DFT results

Task: estimate the revTPSS result for WMo3C4 (P63/mmc).
Answer: average DOS within approximately ±0.4 eV of the Fermi level 0.338 states/eV per atom

Task: estimate the DFT (PBE) result for ordered FeSe0.25Te0.75 (Fmm2, orthorhombic).
Answer: magnetic moment 0.96 μB/atom

Q: What does DFT (r2SCAN) give for a (110) film of cadmium selenide (≈9-Å-thick layer)?
A: The ionisation energy is 6.04 eV.

Task: estimate the DFT (PBEsol) result for a (100) slab of erbium tantalate (I-4m2, tetragonal) (8.0 Å thick).
Answer: magnetic moment 0.50 μB/atom

Q: What does PW91 give for a (100) slab of columbite-type tin dioxide (7.2 Å thick) (remark: doubtful: it includes the strain energy of another functional's geometry)?
A: The surface energy per unit area is 1.64 J/m2.

Q: What does DFT (PBEsol) give for a (11-20) slab of NiTeSe (P3m1, trigonal) (3.7 Å thick)?
A: The mean nearest-neighbour distance is 2.342 Å, the geometric slab thickness excluding atomic radii is 2.250 Å and the minimum atomic pair distance r_min is 2.320 Å.

Task: estimate the LAK result for SiO2 (P21).
Answer: computed maximum bandgap in the neighbourhood of the Fermi energy 5.853 eV and computed occupied-unoccupied gap 5.853 eV
As measured, SiO2 (phase not stated) has a band gap of 9.0 eV (300 K).

Q: What does PBE+D3(BJ) give for Ga3Al2As4P (Cm, monoclinic)?
A: The formation energy is -0.37 eV per atom.

Task: estimate the PW91 result for Mn on the W site in WGeSi (I4mm, tetragonal) (sublattice concentration 1/9) (remark: doubtful: it includes the strain energy of another functional's geometry).
Answer: ΔE_sub 0.42 eV

Q: What does DFT-LDA give for Ti2NbN3 (I4/mmm)?
A: The average DOS within approximately ±0.2 eV of the Fermi level is 0.419 states/eV per atom.

Q: What does DFT (PBE) give for a (110) film of CdO (about 8 Å thick, with Mg for the outermost Cd) (remark: doubtful)?
A: The work function φ is 4.57 eV.

Q: What does HSE06@PBE give for a sheet of alpha-SnSe (Pnma) (4 layers)?
A: The conduction band minimum below the vacuum level is 3.52 eV.
As measured, SnSe (orthorhombic (GeS-type, Pnma)) has an electron affinity of 4.03 eV ((100) face, photoemission plus optical absorption).

Q: What does DFT (PBE) give for HfGeSn2O8 (Immm)?
A: The formation energy is -2.06 eV per atom.

Q: What does HSE06@PBE give for a (11-20) slab of rhombohedral germanium telluride (16.9 Å thick)?
A: The computed electronic band gap is 1.00 eV.
Experiment gives bulk GeTe (R3m) an optical gap of 0.5 eV.

Task: estimate the DFT (PBE) result for Cd3Ga2SnO8 (Cm, monoclinic) (remark: doubtful: it includes the strain energy of another functional's geometry).
Answer: formation energy -1.38 eV per atom

Task: estimate the rigid-ion Morse (force field) result for ordered Sn0.5Ge0.5O2 (P2_12_12, orthorhombic).
Answer: volume 10.6 Å^3/atom

Q: What does DFT (r2SCAN) give for a (010) slab of ordered PdSi0.5Ge0.5 (Pmc2_1, orthorhombic) (18.5 Å thick)?
A: The average DOS within approximately ±0.2 eV of the Fermi level is 0.373 states/eV per atom.

Task: estimate the DFT (PBEsol) result for a (11-20) slab of Pb5SSe2Te2 (R3m, rhombohedral) (4.4 Å thick).
Answer: conduction band minimum below the vacuum level 3.40 eV

Task: estimate the PBE+D3(BJ) result for TaNbN2Br2 (P3m1, trigonal).
Answer: formation energy -0.56 eV per atom

Task: estimate the rev-vdW-DF2 result for PbBr2 (Cmce) (remark: doubtful: a label or description may not fit the structure that was computed).
Answer: volume 36.2 Å^3/atom
When PbBr2 (Pnma) is measured, the volume is 30.32 Å³/atom (diffraction).

Task: estimate the DFT (PBEsol) result for ZrGeO4 (I-4m2).
Answer: volume 12.4 Å^3/atom
When ZrGeO4 (I41/a) is measured, the volume is 10.41 Å³/atom (diffraction).

Q: What does MEAM (force field) give for Fe2Mn (P-3m1, trigonal) (remark: not the ground state)?
A: The volume is 12.0 Å^3/atom.

Q: What does revPBE give for a (100) slab of TiWNi4 (C2/m, monoclinic) (11.6 Å thick)?
A: The work function φ is 4.36 eV.

Task: estimate the DFT (PBEsol) result for a sheet of ScSbSe2Te (remark: doubtful).
Answer: ionisation energy 4.66 eV